When antiperovskite Sr3SnO (space group Pm-3m) is calculated with B1WC, the average volume per atom is 26.4 Å³ per atom. When ZrIr2Zn (space group P4/mmm) is calculated with MACE-MPA-0 (machine-learned potential), the C44 is 103.0 GPa, the Poisson's ratio (Hill) is 0.310, the vL (polycrystal) is 4.921 km s⁻¹, the vt (polycrystal) is 2.581 km s⁻¹ and the Debye characteristic temperature from elastic data is 342.9 K. When Ti3Mo2Pd (space group P4/mmm) is calculated with PBEsol+DMFT, the maximum PM-phase persistent d-shell moment is 0.145 μB, the largest instantaneous d-shell magnetic moment is 1.771 μB and the quasi-particle mass in units of the bare band mass is 1.152. When GaMnO3 (space group P63/mmc) is calculated with DFT-PBEsol (remark: without LO-TO splitting), the highest optical phonon frequency at Γ is 652 cm-1. When Pd2PtV (space group P4/mmm) (biaxial ε∥ = -1.6%, (100) plane) is calculated with DFT-r2SCAN (remark: without LO-TO splitting), the highest optical phonon frequency at Γ is 223 cm-1. When LuFeNO (space group P4/mmm) is calculated with PET-OMat-S (machine-learned potential), the C44 is 79.70 GPa, the Poisson's ratio (Hill) is 0.248, the vL (polycrystal) is 5.653 km s⁻¹, the vt (polycrystal) is 3.271 km s⁻¹ and the Debye characteristic temperature from elastic data is 469.1 K. We ran DFT-HSE06 on BaHf2O6Pb (space group Imm2) and found that its theoretical VBM–CBM gap is 4.89 eV. When Ta8Pd (space group I4/mmm) is calculated with WC, the theoretical VBM–CBM gap is 0.00 eV. We ran optPBE-vdW on black phosphorus (P) (+3% [100]/[001] shear strain) (remark: without LO-TO splitting) and found that its highest optical phonon frequency at Γ is 452 cm-1. In the lab, unstrained P (orthorhombic A17 black phosphorus, Cmce) shows a highest zone-centre phonon of 467 cm⁻¹ (Raman). We ran DFT-r2SCAN on AsRhSe (space group Pmn21) and found that its maximum phonon frequency at Γ (simulation cell) is 282.8 cm-1. We ran DFT-r2SCAN on MgSe2Zn (space group P-4m2) and found that its Tr(κL)/3 at 300 K is 15.53 W m-1 K-1, its κ_lat ⊥ c at 300 K is 16.22 W m-1 K-1, its κL,c(300 K) is 14.14 W m-1 K-1 and its average lattice thermal conductivity of the isotopically pure crystal at 300 K is 16.56 W m-1 K-1. We ran rigid-ion Morse (force field) on rutile GeO2 (+3% [001]/[110] shear strain) and found that its energy difference ΔE with respect to the unstrained lattice is 4.470 meV atom⁻¹ and its shearing stress is 5.084 GPa. When Sc3GeO (space group Pm-3m) (on the lattice of Sc3SnO) is calculated with DFT-r2SCAN, the theoretical VBM–CBM gap is 0.00 eV. When CSe2TaV (space group P3m1) (biaxial ε∥ = -0.75%, (11-20) plane) is calculated with r²SCAN+D3(BJ), the frequency of the lowest Γ-point optical mode (negative values denote imaginary frequencies) is 108.4 cm-1. We ran DFT-r2SCAN on full-Heusler Co2GeMn and found that its average volume per atom is 11.5 Å³ per atom. We ran DFT-HSE06 on GdScO2 (space group R-3m) (on the lattice of LuScO2) and found that its largest local spin magnetic moment μ_spin is 6.858 μB.